Simulation summary

## TiAl3-type VPt₃, under biaxial strain of +1.5% in the (100) plane
WC results
density of states within about 0.2 eV of the Fermi energy: 0.927 states/eV per atom
mean magnitude of the group velocity on the Fermi surface: 3.174 10⁵ m/s
spin polarization near the Fermi level: 30.02 %
maximum atom-resolved spin moment: 0.657 Bohr magnetons
experiment: unstrained VPt3 (phase not stated): ordered moment 1 μB (for V, 1.7 K, atomically ordered)

## Sc₄CoAu₂Ga (space group R-3m)
PBEsol results
formation energy per atom: -0.64 eV per atom

## CoNiZnO₄ (space group Imma), at 2.5 GPa
PBEsol results
mean atomic volume: 9.4 A^3/atom

## MoPt₃ (space group Pm-3m)
r2SCAN results
Debye temperature ΘD from the average sound velocity: 328.0 K

## Pb₂HfO₄ (space group I4/mmm)
LDA results
mean atomic volume: 14.9 A^3/atom

## Zr₆AlCrO₂ (space group Amm2), at 2 GPa
PBEsol results
density of states within about 0.2 eV of the Fermi energy: 0.727 states/eV per atom

## Fe₃CoPdNi (space group P4mm)
PBEsol results
magnetic moment per atom: 1.84 Bohr magnetons per atom

## Hf2Ti2C3O (space group R-3m), at 15 GPa
PBEsol results
mean atomic volume: 10.4 A^3/atom

## CaPdBN (space group P4/nmm), under biaxial strain of +1% in the (110) plane
r2SCAN results
average of the two in-plane principal stresses (tension taken as positive): 2.909 GPa

## chalcopyrite CdSiAs₂ (space group I-42d), under biaxial strain of -2.25% in the (100) plane
HSE06 results
mean atomic volume: 23.4 A^3/atom

## ZnGa₂S₄ (space group P-3m1), constrained to the ZnIn₂S₄ lattice
rev-vdW-DF2 results
remark: doubtful: the gap is so narrow that the bands may be inverted
effective mass of electrons: 0.18 m_e

## MoFe₂Pt₃ (space group P4/mmm), under biaxial strain of -0.8% in the (001) plane
BLYP results
magnetic moment per atom: 1.07 Bohr magnetons per atom

## AgCdGaTe₂Se (space group Cc), under biaxial strain of -1.5% in the (100) plane
MACE-MPA-0 (machine-learned potential) results
E_strain: 3.183 meV per atom
average of the two in-plane principal stresses (tension taken as positive): -1.098 GPa

## MgSiAsP (space group P1), P1 order with 58% unlike pairs
evGW@r²SCAN results
calculated energy band gap: 1.89 eV

## C3H20N4Se10 (space group Fmm2)
r²SCAN+D3(BJ) results
remark: doubtful
mh* (harmonic average over directions): 2.728 m_e

## PbAs (space group C2/m)
HSE06 results
remark: doubtful: it includes the strain energy of another functional's geometry
formation energy per atom: 0.01 eV per atom

## Bi₂Si₃O₉ (space group P6₃/m)
HSE06 results
calculated energy band gap: 5.04 eV

## HfOI2 (space group R3m), at 1.5 GPa
HSE06+D3 results
calculated Eg^dir: 1.861 eV
optical transition energy (median): 6.361 eV

## C₂H₁₄F₄O₅TeZr (space group P-1)
LDA results
remark: doubtful
mh* (harmonic average over directions): 6.189 m_e

## Pd₄CuNiIn₆ (space group I4/mmm)
HSE06 results
calculated energy band gap: 0.00 eV

## BeCu2SnSe4 (space group C2)
PBEsol results
remark: doubtful: it relaxed to a cell whose proportions differ from the given one's by over 8%
mean atomic volume: 21.2 A^3/atom

## HfMoWN₃ (space group Imm2), at 2.5 GPa
HSEsol results
density of states within about 0.2 eV of the Fermi energy: 0.376 states/eV per atom

## CaNi₂AlAs (space group I-4m2)
PBEsol results
formation energy per atom: -0.48 eV per atom

## SnS₂ (space group P2₁/c), -3% (100) biaxial strain, out-of-plane dimension fixed
r²SCAN+D3(BJ) results
calculated energy band gap: 2.15 eV
experiment: unstrained SnS2 (P-3m1): band gap 2.2 eV (298 K, direct)

## TaTe₂ (space group Pa-3)
LDA (VWN) results
remark: doubtful: it includes the strain energy of another functional's geometry
total-energy difference E − E_P63/mmc: 389.1 meV per atom

## Cs₂UO₂Cl₄ (space group C2/m), under biaxial strain of +3% in the (010) plane
PBEsol results
mean atomic volume: 29.7 A^3/atom
experiment: unstrained Cs2UO2Cl4 (C2/m): volume 29.24 Å³/atom (diffraction)

## MgAu2F12 (space group P-4m2)
HSE06+BSE results
electron–hole binding energy of the lowest direct excitonic state: 3.214 eV
energy of the lowest optically active exciton: 2.420 eV

## HfPtSSe₃ (space group Cm)
M06 results
strong-absorption onset (α = 10 μm⁻¹): 2.749 eV
reflectance at 589 nm: 30.28 %
refractive index at a wavelength of 589 nm: 3.447
k at 589 nm: 0.000
refractive index at a wavelength of 193 nm: 2.291
k at 193 nm: 1.475

## C₆H₈Tl₂O₄ (space group P-1)
r²SCAN+D3(BJ) results
remark: without LO-TO splitting
highest Γ-point phonon frequency: 3330 1/cm

## PdNi₂AuIn₂ (space group Cmmm)
MS0 results
density of states within about 0.2 eV of the Fermi energy: 0.596 states/eV per atom

## SrCr7O12 (space group Im-3)
HSEsol results
maximum atom-resolved spin moment: 2.910 Bohr magnetons

## Ca₂Ni₃PdGe₂P₂ (space group C2)
PBEsol results
mean atomic volume: 15.6 A^3/atom